Compound	Space group	Case	Theory	Remark	Result	experiment
zinc thioindate (ZnIn₂S₄)	-	two-dimensional crystal, 2L, θ = 180°, S atop Zn	DFT-LDA	doubtful	work function 7.12 eV	-
dibismuth tritelluride (Bi₂Te₃)	-	two-dimensional crystal, parallel bilayer, Te-on-Bi stacking	DFT-LDA	-	ionization potential 5.23 eV	-
Ni₂Co₂GeSi₃	Pm, #6	-	DFT (r2SCAN)	-	density of states within about 0.4 eV of the Fermi level 0.315 states/eV per atom	-
molybdenum(IV) selenide (MoSe₂)	-	two-dimensional crystal, bilayer, parallel stacking, Se over Se	PET-OMAD-S+D3(BJ) (machine-learned potential)	-	binding energy of the two layers 0.578 J/m²	-
WZ aluminium arsenide	-	-	HSE06@PBE	-	theoretical band gap 2.36 eV	AlAs (zinc blende, F-43m): band gap 2.2 eV (300 K)
TaHfZr₂Ge₄	Pmmm, #47	(1+1) SL	MS2	doubtful: it includes the strain energy of another functional's geometry	formation energy -0.50 eV per atom	-
CoFeB₂	Pmma, #51	(1+1) SL	PET-OMat-S (machine-learned potential)	-	formation energy -0.36 eV per atom	-
ordered Ta₀.₅Nb₀.₅C	P6̄m2, #187	-	MACE-MPA-0 (machine-learned potential)	-	volume 13.1 Å³ per atom	-
TaVC2	Imm2	-	DFT (PBEsol)	-	density 10.32 g/cm³; mean distance to the nearest neighbour 2.142 Å; lattice constant a 2.945 Å; lattice constant b 5.523 Å; lattice constant c 5.061 Å; mean distance from C to its 6 nearest neighbours 2.186 Å	-
ReWP₂	Pmm2, #25	-	DFT (PBEsol)	-	formation energy -0.32 eV per atom	-
ordered In₀.₅Ga₀.₅Se	-	two-dimensional crystal, two monolayers stacked with a 180° twist, selenium above selenium	SevenNet-0+D3(BJ) (machine-learned potential)	-	binding energy of the two layers 0.177 J/m²	-
niobium(IV) sulfide (NbS₂)	-	two-dimensional crystal, 2L, θ = 180°, S atop Nb	DFT (PBEsol)	-	density of states within about 0.2 eV of the Fermi level 0.844 states/eV per atom	-
PdPtGeSi	Pc	2 + 2 superlattice	DFT (r2SCAN)	-	volume 15.6 Å³ per atom	-
NiPtFe2	P4/mmm	3 + 3 superlattice	EAM (force field)	doubtful: it relaxed to a cell whose proportions differ from the given one's by over 8%	volume 12.0 Å³ per atom	-
GeC	-	sheet, two layers, parallel, C over Ge	DFT-LDA	doubtful	electron affinity 3.23 eV	-
PdGe	P63/mmc	-	DFT (PBE)	-	volume 17.3 Å³ per atom	PdGe (Pnma): volume 15.75 Å³/atom (diffraction)
ReW₃	P4₂/mmc, #131	-	optB86b-vdW	-	theoretical band gap 0.00 eV	ReW3 (A15, Pm-3n): band gap 0 eV (a metal, no gap)
Li3PSe2S2	Fmm2	1 + 1 superlattice	DFT (PBE)	-	density 2.633 g/cm³; mean distance to the nearest neighbour 2.267 Å; lattice constant a 8.160 Å; lattice constant b 8.188 Å; lattice constant c 10.34 Å; mean distance from Se to its 4 nearest neighbours 2.479 Å	-
niobium tetratelluride (NbTe₄)	P4/mcc, #124	-	DFT (PBE)	-	formation energy -0.32 eV per atom	-
PdFeCoNi	Pmmm	-	DFT (PBE)	-	density of states within about 0.4 eV of the Fermi level 0.809 states/eV per atom; spin polarisation near the Fermi level -61.41 %; largest spin moment on one atom 2.896 μB	-
HfSiO4	Cmmm	-	DFT (PBEsol)	-	mean electron effective mass 0.51 electron masses	-
orthorhombic iron diselenide	-	-	DFT (PBEsol)	doubtful	mean electronic relative permittivity 25.13; long-wavelength refractive index (mean over directions) 5.013	-
VSnS4	P-3m1	-	RPBE	doubtful: it includes the strain energy of another functional's geometry	formation energy -0.41 eV per atom	-
In3AlPNSb2	Pmm2	2 + 2 superlattice	DFT (PBEsol)	-	density of states within about 0.4 eV of the Fermi level 0.221 states/eV per atom	-